{"compound": "alpha-GeSe", "method": "LDA", "volume [Å³ per atom]": 21.4, "lab value": "volume 22.91 Å³/atom (diffraction)"}